First-principles data

Compound, Symmetry, Case, Theory, Remark, Result, experimental value
YZrIrO6, Pca21, -, r2SCAN meta-GGA, -, volume per atom 12.3 Å3/atom, -
La2GeBr2, P-3m1, -, r2SCAN+D4, -, net magnetic moment μ 0.00 Bohr magnetons per atom, -
Sr3WN4, Cmcm, -, "the learned potential PET-MAD, at its own relaxed structure and not DFT's", -, V0 (MLIP-relaxed structure) 17.15 Å3/atom; MLFF-predicted E_form after MLFF relaxation -1.095 eV per atom; ΔE_MLIP vs. competing phases (all phases MLIP-relaxed) 95 meV atom⁻¹, -
BaNiTiO4, Fmm2, -, r2SCAN+U, -, volume per atom 12.2 Å3/atom, -
LiVN2, Pmc21, no spin, r2SCAN meta-GGA, -, volume per atom 10.1 Å3/atom, -
ZrReB4, Cmmm, -, r2SCAN meta-GGA, -, mass density 9.13 g/cc; signed distance to the hull of all other phases (positive above) 162 meV atom⁻¹; cohesive energy 6.89 eV per atom; electronic DOS g(EF) 0.23 per eV per atom, -
CrAl3, I4/mmm, -, r2SCAN meta-GGA, -, bulk modulus B 101 GPa, -
La2I3Br2, P21/m, -, r2SCAN+D4, -, shear elastic modulus 13 GPa; Young's modulus (Y) 32 GPa, -
BaSr3Ti2Tc2O12, P4/mmm, -, r2SCAN meta-GGA, -, enthalpy of formation -2.94 eV per atom, -
FeSb, Pbcm, -, r2SCAN meta-GGA, -, mass density 7.98 g/cc; cohesive energy 3.52 eV per atom; electronic DOS g(EF) 0.508 per eV per atom, "FeSb (hexagonal, P63/mmc): density = 8.05 g/cm³ (X-ray diffraction)"
PdWO4, Cmmm, -, r2SCANh, -, calculated minimum vertical gap between the valence and conduction bands 0.81 eV; mass density 7.26 g/cc; signed distance to the hull of all other phases (positive above) 204 meV atom⁻¹, -
Sc2(SeO3)3, R3m, -, r2SCAN+rVV10, -, net magnetic moment μ 0.00 Bohr magnetons per atom, -
Sr3Fe2O5F2, I4/mmm, -, HSE06 hybrid DFT, -, volume per atom 13.5 Å3/atom, -
NaBa2BrO6 (311), Fm-3m, -, r2SCAN meta-GGA, may be polar, surface energy σ 0.89 J m⁻², -
CrGe2O6, P42/mnm, -, r2SCAN+U, -, volume per atom 9.4 Å3/atom, -
Ti2V3P5, Cmcm, -, r2SCAN+rVV10, -, volume per atom 14.8 Å3/atom, -
Co3Ge, Immm, -, r2SCAN meta-GGA, -, shear elastic modulus 74 GPa; Young's modulus (Y) 195 GPa, -
ZrTiO4, Pca21, -, HSE06 hybrid DFT, -, calculated minimum vertical gap between the valence and conduction bands 4.64 eV; calculated Eg^SOC 4.64 eV, "ZrTiO4 (alloy, Pbcn): band gap = 3.65 eV (diffuse reflectance at room temperature)"
SiO2 (010), C2/m, -, r2SCAN+rVV10, -, surface energy σ 0.77 J m⁻², SiO2 (amorphous): mean surface energy = 0.27 J/m² (surface enthalpy)
K2Na7Sb3, P-3m1, -, HSEsol, -, net magnetic moment μ 0.00 Bohr magnetons per atom, -
Cu2B2O5, P-1, -, r2SCAN+U, -, enthalpy of formation -1.79 eV per atom, -
AlMo3N5, Pmn21, -, r2SCAN meta-GGA, -, volume per atom 10.2 Å3/atom, -
Ag3NiNbO5, P4mm, -, r2SCAN+U, -, "max. atomic moment 1.62 μB; volume magnetization μ0M 0.00 T; magnitude of the spin polarization at the Fermi level 0.00 %; lowest energy among non-FM spin configurations, referenced to FM -6 meV per magnetic atom", -
Bi2UO6, P21/c, -, r2SCAN meta-GGA, -, net magnetic moment μ 0.00 Bohr magnetons per atom, -
Ti2MoAs5, C2/m, no spin, r2SCAN+rVV10, -, volume per atom 18.3 Å3/atom, -
RbF (010), Cmcm, -, r2SCAN meta-GGA, -, surface energy σ 0.18 J m⁻², -
GeSiS, P-1, -, r2SCAN+rVV10, -, mass density 3.30 g/cc; signed distance to the hull of all other phases (positive above) 34 meV atom⁻¹; cohesive energy 4.33 eV per atom, -
RaFe2O3(OH)2·9H2O, P-1, -, r2SCAN+U+rVV10, -, calculated band-gap energy 3.42 eV, -
CuWF8, P63/mmc, -, r2SCAN+rVV10, -, mass density 4.63 g/cc; signed distance to the hull of all other phases (positive above) 253 meV atom⁻¹; cohesive energy 4.30 eV per atom, -
LiHfMnH6 (110), F-43m, no spin, r2SCAN meta-GGA, -, valence band maximum below the vacuum level 4.29 eV, -
LiMnCrO4, P3121, -, r2SCAN+U, -, mass density 4.29 g/cc; signed distance to the hull of all other phases (positive above) -34 meV atom⁻¹, -
Ge3SiO8, Cmmm, -, r2SCAN meta-GGA, -, Debye velocity vD 5.82 km s⁻¹; fastest elastic wave speed in any crystal direction 10.39 km s⁻¹; minimum sound velocity over all directions 3.78 km s⁻¹; longitudinal acoustic impedance of the polycrystalline aggregate 53.1 MRayl; minimum lattice thermal conductivity at 300 K (Cahill model) 1.69 W m⁻¹ K⁻¹, -